Crystal & Symmetry & Case & measured & Method & Volume [Å³ per atom] \\
\hline
NaNiO2 & Pmmn & - & NaNiO2 (C2/m): volume = 9.98 Å³/atom (diffraction) & r2SCAN+U & 9.9 \\
trigonal Pt2HgTe3 & P-3m1 & - & - & r2SCAN+rVV10 & 24.7 \\
tetragonal RhOs4NbSc4 & P4/m & - & - & r2SCAN & 16.4 \\
CuAu-ordered AlGaN2 & P-4m2 & - & - & HSE06 & 10.9 \\
MgIn & I41/a & no spin & MgIn (P4/mmm): volume = 23.03 Å³/atom (diffraction) & r2SCAN & 24.0 \\
orthorhombic Ba2SiSb2As2 & Fdd2 & - & - & r2SCAN & 32.6 \\
orthorhombic Zr2SrBaS6 & Pmc2_1 & - & - & r2SCANh & 24.4 \\
tetragonal MnCoSe2 & P-4m2 & - & - & r2SCAN & 23.0 \\
orthorhombic Ac2O3 & Cmcm & - & Ac2O3 (P-3m1): volume = 18.16 Å³/atom (diffraction) & r2SCAN & 18.4 \\
triclinic W2Sn3O9 & P-1 & - & - & r2SCAN & 19.8 \\
PtHg2 & P-3m1 & - & PtHg2 (P4/mmm): volume = 21.33 Å³/atom (diffraction) & optB86b-vdW & 19.1 \\
Mg4VO5 & P-3m1 & - & - & r2SCAN+U & 9.4 \\
Fe2TiO5 & C2/c & - & volume = 10.43 Å³/atom (diffraction) & r2SCAN+U & 10.5 \\
rhombohedral Ti4ZnMg3O12 & R3 & - & - & r2SCAN & 10.2 \\
trigonal CaNa3B6C6 & P312 & - & - & r2SCAN & 10.5 \\
rhombohedral Mg2La7N8 & R-3m & - & - & r2SCAN & 17.7 \\
orthorhombic Ti5Si4 & Pnma & - & - & r2SCAN & 15.1 \\
orthorhombic PdCaNa8 & Cmcm & - & - & r2SCAN & 34.6 \\
rhombohedral Al2MgGeO6 & R3 & - & - & r2SCAN+U & 9.0 \\
CdIn3AsSe4 & R3m & - & - & r2SCAN+rVV10 & 30.5 \\
Dy2CuAg & Fm-3m & - & - & PBEsol & 21.3 \\
trigonal ScAsS & P-3m1 & - & - & r2SCAN & 22.7 \\
NdGaO3 & Pnma & - & volume = 11.44 Å³/atom (diffraction) & HSE06 & 11.6 \\
beta-SeO2 & - & - & SeO2 (P42/mbc): volume = 14.58 Å³/atom (139 K, diffraction) & HSE06+D3 & 14.1 \\